Mo2WTe6 [C2/m]
functional: r2SCAN+rVV10
atomic volume: 26.7 Å3/atom

η-Sn4Au [Ccce], +1% [010] uniaxial strain
functional: LDA
atomic volume: 24.7 Å3/atom
observed: unstrained Sn4Au (Aea2): volume = 24.84 Å³/atom (diffraction)

V2NbS5Se [P3m1]
functional: rev-vdW-DF2
atomic volume: 17.9 Å3/atom

Ga3LiCa [I-4m2]
functional: HSE06
atomic volume: 19.7 Å3/atom

Al2Ag3Co2 [C2/m], biaxially strained by -1.6% in the (001) plane
functional: GGA-PBEsol
atomic volume: 13.9 Å3/atom

Nb15V [Cmmm]
functional: r²SCAN
atomic volume: 17.7 Å3/atom

Ba2Pd3O5 [Cmmm], at 20 GPa
functional: MACE-MPA-0 (machine-learned potential)
atomic volume: 13.7 Å3/atom

Pt3CoFe2 [Cmmm], at 5 gigapascals
functional: PET-OMat-S (machine-learned potential)
atomic volume: 12.8 Å3/atom

PdSr2H4 [I4/mmm]
functional: vdW-DF-cx
atomic volume: 14.5 Å3/atom

C4H10N2O4 [Pccn], biaxially strained by +2% in the (010) plane
functional: r2SCAN+D3(BJ)
atomic volume: 8.5 Å3/atom
observed: unstrained C4H10N2O4 (Pccn): volume = 8.60 Å³/atom (293 K, diffraction)

Ba3N2 [C2/m]
functional: r²SCAN
atomic volume: 28.8 Å3/atom

ordered BeSn0.5Ge0.5Sb2 [I-4]
functional: MACE-MPA-0 (machine-learned potential)
atomic volume: 27.2 Å3/atom